Formula	Space group	System	Theory	Remark	Result	expt.
wurtzite cadmium sulfide	P6<sub>3</sub>mc	+0.5% equibiaxial strain in (11-20)	HSE06	-	calculated band-gap energy 2.11 eV	unstrained CdS (P63mc): band gap = 2.58 eV (at 1.3 K)
aluminum niobate	P2/c	-2% equibiaxial strain in (100)	r²SCAN	-	mean atomic volume 9.8 Å^3/atom	-
RbBrCl<sub>2</sub>	R-3m	-	HSE06	-	bulk modulus B 11 GPa	-
Ga4N2PAs	I-4	-	PBEsol	without LO-TO splitting	highest phonon wavenumber at q = 0 (without LO–TO splitting) 550 cm-1	-
magnesium boron nitride	P4/mmm	-3% equibiaxial strain in (001)	PBEsol	-	strain energy per atom 18.64 meV atom⁻¹; average in-plane stress (tensile positive) -9.854 GPa	-
ruthenium monosilicide	P2<sub>1</sub>/c	-	r²SCAN	-	calculated band-gap energy 0.00 eV	RuSi (P213): band gap = 0.31 eV (activated resistivity)
davemaoite (calcium metasilicate)	Pm-3m	+1% strain applied along the [001] axis	LDA	-	strain energy per atom 0.837 meV atom⁻¹; uniaxial stress (+ tensile, − compressive) 3.005 GPa	-
Ba<sub>2</sub>FeInO<sub>6</sub>	Fm-3m	-	PBEsol	not the ground state	E<sub>form</sub> -2.03 eV/atom	-
Na2LiLu3S6	C2/m	-	r²SCAN	-	mean atomic volume 20.9 Å^3/atom	-
ScAl2N3	Imm2	-	HSE06	-	calculated E<sub>g</sub>^dir 3.732 eV	-
Zn6Te5Se	Cm	-	BLYP	-	m<sub>e</sub>* 0.09 m₀	-
NaCl2F	P4/mmm	-	PBEsol	without LO-TO splitting	highest phonon wavenumber at q = 0 (without LO–TO splitting) 475 cm-1	-
NbRu<sub>2</sub>Pt	P4/mmm	-	HSE06	-	mean atomic volume 14.5 Å^3/atom	-
zinc tin antimonide	I-42d	-	LDA	-	softest optical mode frequency at q = 0 (negative if unstable) 47.80 cm-1	-
magnesium metagermanate	C2/m	-	HSE06	-	calculated E<sub>g</sub>^dir 4.813 eV	MgGeO3 (Pbca): optical gap = 5.68 eV (polycrystal, 295 K, diffuse reflectance)
Sn<sub>3</sub>Pb<sub>3</sub>S<sub>2</sub>Se<sub>4</sub>	C2	+0.5% equibiaxial strain in (010)	r²SCAN+SOC	-	mean atomic volume 27.8 Å^3/atom	-
LiInSSe	I2<sub>1</sub>2<sub>1</sub>2<sub>1</sub>	-	PBEsol	-	ε(0) 8.7	-
RuNiP	F-43m	-	r²SCAN	-	DOS within ~0.4 eV of E<sub>F</sub> 0.513 states/eV per atom; ω<sub>max</sub>(Γ) of the simulation cell 426.1 cm-1	-
Sr<sub>2</sub>Ca<sub>2</sub>Sb<sub>2</sub>S	I4/mmm	-	r²SCAN-L	-	harmonic average of the effective mass of holes over crystal directions 0.428 m₀	-
YPdP	P63/mmc	-	r²SCAN	without LO-TO splitting	highest phonon wavenumber at q = 0 (without LO–TO splitting) 312 cm-1	-
NaGaIn<sub>2</sub>I<sub>6</sub>	R-3	-	PBEsol	-	bulk modulus B 13 GPa	-
TaCdAg	P4/nmm	-	PET-OMat-S (machine-learned potential)	doubtful: the cell is unstable against strain in DFT	C<sub>11</sub> 208.1 GPa; C<sub>12</sub> 51.73 GPa; C<sub>13</sub> 86.69 GPa; C<sub>33</sub> 123.5 GPa; C<sub>44</sub> 6.89 GPa	-
BaSr<sub>3</sub>Ca<sub>2</sub>S<sub>6</sub>	Cm	-	PBEsol	-	bulk modulus B 54 GPa	-
LaInF<sub>6</sub>	Fm-3m	-	PET-MAD-S 1.6 (machine-learned potential)	-	bulk modulus B 74 GPa	-